DFT results

At the r²SCAN level, BaMgSbF (space group P4/nmm) (remark: without LO-TO splitting) shows a top optical phonon of 291 cm⁻¹.
At the PBEsol level, omega-Ti (remark: without LO-TO splitting) shows a top optical phonon of 224 cm⁻¹.
According to LAK, HfTiSSe3 (space group No. 156) (at 1.5 GPa) (remark: doubtful: the gap is so narrow that the bands may be crossed or inverted) has a calculated smallest direct gap of 0.468 eV.
At the HSE06+D3(BJ) level, Sn2HfS6 (space group No. 162) shows a lowest optical phonon at the zone centre (negative if imaginary) of 32.71 cm⁻¹.
At the PBEsol level, Al3RhS6 (space group No. 148) (+0.8% uniaxial strain along [0001]) (remark: doubtful) shows a static permittivity of 17.1.
At the HSE06 level, AcSCl (space group F-43m) (+1% biaxial strain in the (111) plane, other dimensions held) (remark: without LO-TO splitting) shows a top optical phonon of 214 cm⁻¹.
At the r²SCAN level, GaNaFr2Cl6 (space group No. 225) shows an energy of formation of -1.89 eV per atom.
According to r²SCAN, Ag2MoWTa4 (space group No. 38) (on the lattice of Ta4WMoRu2) has an electron-phonon coupling constant λ of 0.596 and an electrons' mean free path at 300 K of 3.516 nm.
At the CAM-B3LYP level, w-BAs shows a calculated band gap of 4.74 eV. Experiment gives BAs (zincblende, F-43m) a band gap of 1.82 eV.
At the MACE-MPA-0 (machine-learned potential) level, Ti2ScNaO6 (space group No. 146) shows an energy of formation of -3.13 eV per atom.
At the GFN1-xTB (tight binding) level, TiO2(B) (+1.5% uniaxial strain along [001], other dimensions held) shows an energy relative to the unstrained cell of 1.806 meV/atom and a uniaxial stress, positive in tension of 3.537 GPa.
According to r²SCAN, SnNi6Ta (space group No. 123) (on the lattice of TaPt6Sn) has a calculated band gap of 0.00 eV.
According to rSCAN, Rb2GeAs2 (space group No. 72) (remark: doubtful: it includes the strain energy of another functional's geometry) has an energy of formation of -0.50 eV per atom.
At the r²SCAN level, CaIrAl4Si2 (space group P4/mmm) shows an energy of formation of -0.60 eV per atom.
According to r2SCAN+SOC, Au2Pt3PdHf2 (space group No. 21) has a density of states within about 0.4 eV of the Fermi level of 0.282 states/eV per atom.
At the HSE06 level, HfPbK2Te4 (space group No. 10) (at 1 GPa) shows a lattice constant a of 7.848 Å, a lattice constant b of 4.350 Å, a lattice constant c of 8.363 Å, a density of 5.908 g/cm³, a mean distance to the nearest neighbour of 3.084 Å and a shortest distance from Hf to its first shell of neighbours of 2.874 Å.
At the PBEsol level, SnRuMg2 (space group No. 194) shows an elastic constant C33 of 128.5 GPa, an elastic constant C44 of 31.82 GPa, a Poisson's ratio (Hill average) of 0.314, a longitudinal speed of sound in a polycrystal of 4.957 km/s, a transverse speed of sound in a polycrystal of 2.581 km/s and an elastic Debye temperature of 321.8 K.
At the r²SCAN level, InHfSc2C (space group No. 123) shows a resistivity from phonons at 300 K (in the basal plane) of 26.82 μΩ cm, a resistivity from phonons at 300 K (along c) of 20.64 μΩ cm, an electron-phonon coupling constant λ of 0.195 and an electrons' mean free path at 300 K of 9.150 nm.
At the LDA level, Si2ClF5 (space group No. 107) (remark: doubtful: it relaxed to a cell whose proportions differ from the given one's by over 8%) shows a lowest optical phonon at the zone centre (negative if imaginary) of -74.01 cm⁻¹.
At the HSE06 level, AuF (space group No. 139) shows a calculated band gap of 0.00 eV.
At the r²SCAN level, CaAs2 (space group C2/m) shows an energy of formation of -0.76 eV per atom.
According to G0W0+BSE, HfGa2ZnN4 (space group No. 121) has a refractive index at 589 nm with excitons of 2.480.
According to HSE06, Al2In2N3Sb (space group No. 6) (+3% biaxial strain in the (100) plane, other dimensions held) has a density of states within about 0.2 eV of the Fermi level of 0.080 states/eV per atom, an energy relative to the unstrained cell of 22.30 meV/atom and a mean in-plane stress, positive in tension of 6.776 GPa.
At the LDA level, TeF6 (space group No. 229) (at 8 GPa) shows a volume of 14.2 Å³ per atom.
At the r2SCAN+D3(BJ) level, Cl (space group No. 64) (at 2 GPa) shows a volume of 23.2 Å³ per atom. Experimentally, Cl (Cmce) at ambient pressure has a volume of 27.53 Å³/atom (22 K, diffraction).
According to PET-MAD-S 1.6 (machine-learned potential), ordered AlP0.5As0.5 (space group No. 115) (+2.4% uniaxial strain along [001]) has a volume of 21.9 Å³ per atom.
According to mTASK, Hf2GeSiO8 (space group Cmm2) (remark: doubtful) has a mean electron mass of 0.90 electron masses.
At the HSE06 level, NbNi6Si (space group P-6m2) (remark: doubtful: it includes the strain energy of another functional's geometry) shows an energy of formation of -0.23 eV per atom.
According to HSE06, GaPOSeS2 (space group No. 1) (remark: doubtful: it includes the strain energy of another functional's geometry) has an energy of mixing from GaPOS3 and GaPOSe3 in the P1 structure of 1.854 meV/atom.
According to HSE06, BaSrZr2O6 (space group Imm2) (on the lattice of BaSrPb2O6) has a mean distance to the nearest neighbour of 2.243 Å and a mean distance from the Zr site to its 6 nearest neighbours of 2.129 Å.
At the HSE06 level, MoNa2F5 (space group No. 123) (remark: not the ground state) shows a calculated band gap of 2.53 eV.
At the SevenNet-0 (machine-learned potential) level, Sr3CaCu2 (space group P4/mmm) shows an energy of formation of 0.01 eV per atom.